Formula & Space group & System & Method & Remark & Result & lab value \\
\hline
cubic Pd$_3$Sn & No. 225 & - & PBEsol+DMFT & - & largest long-lived d-shell local moment in the paramagnetic state 0.017 Bohr magnetons; largest equal-time local magnetic moment of any d shell 0.673 Bohr magnetons; quasiparticle mass renormalization 1.029 & - \\
ScPtAu2 & P4/mmm & - & HSE06 & - & formation energy per atom -0.7 eV per atom & - \\
monoclinic GdRhGa & No. 12 & - & r2SCAN & doubtful: it includes the strain energy of another functional's geometry & formation energy per atom -0.8 eV per atom & - \\
La4ZnPdN4 & Cmmm & - & HSE06 & - & calculated energy band gap 0.0 eV & - \\
monoclinic NbTe2 & C2/m & +1.5% biaxial strain in the (010) plane & WC & - & N(E) within ~0.2 eV of E$_F$ 0.451 states/eV per atom & - \\
tetragonal MnCo$_2$Ni & No. 123 & - & LDA & not the ground state; doubtful & single-crystal elastic constant C13 232.0 GPa; single-crystal elastic constant C33 450.5 GPa; single-crystal elastic constant C44 209.2 GPa; ν$_{VRH}$ 0.274; longitudinal acoustic velocity (polycrystalline average) 7.279 km s⁻¹; polycrystalline transverse sound velocity 4.063 km s⁻¹ & - \\
trigonal Li$_2$Ta$_2$SeS$_3$ & No. 156 & - & MN15-L & - & effective mass of electrons 0.48 m0 & - \\
rock-salt tantalum carbide & - & - & LDA & - & average volume per atom 11 Å³/atom & volume 11.04 Å³/atom (diffraction) \\
Ti2Al3 & I4/mmm & - & LDA & - & N(E) within ~0.2 eV of E$_F$ 0.776 states/eV per atom & - \\
tetragonal Fe$_8$Li$_3$ZnGe$_4$ & No. 139 & - & PBEsol & - & density 7.149 g/cm³; ⟨d$_{NN}$⟩ 2.448 Å; unit-cell edge length a 6.054 Å; c lattice constant 10.44 Å; mean distance d$_{avg}$ of the 14 nearest atoms from the Fe site 2.672 Å & - \\
orthorhombic Cu$_4$P$_2$O$_9$ & No. 62 & - & HSE06 & - & maximum local spin moment 0.779 Bohr magnetons & - \\
cubic Ni$_2$VAl & No. 225 & - & PBEsol+DMFT & - & largest long-lived d-shell local moment in the paramagnetic state 0.484 Bohr magnetons; largest equal-time local magnetic moment of any d shell 1.947 Bohr magnetons; quasiparticle mass renormalization 1.454 & - \\
trigonal Pt$_5$SSe$_8$Te & No. 156 & +2.25% biaxial strain in the (0001) plane & rev-vdW-DF2 & - & N(E) within ~0.4 eV of E$_F$ 0.311 states/eV per atom; strain energy E$_s$ 10.75 meV/atom; average in-plane stress (σ$_{xx}$ + σ$_{yy}$)/2 (tensile > 0) 3.765 GPa & - \\
monoclinic Y$_3$Sc$_3$C$_2$ & No. 12 & C2/m order with 61% unlike pairs & rev-vdW-DF2 & - & N(E) within ~0.2 eV of E$_F$ 1.252 states/eV per atom & - \\
tetragonal LaNiRuGe$_2$ & No. 119 & - & HSE12 & - & N(E) within ~0.2 eV of E$_F$ 0.254 states/eV per atom & - \\
tetragonal TiMoHfO$_9$ & No. 99 & on the lattice of TiMoIrO9 & r2SCAN & - & N(E) within ~0.4 eV of E$_F$ 0.307 states/eV per atom; spin polarisation near the Fermi level -82.86 %; maximum local spin moment 1.303 Bohr magnetons & - \\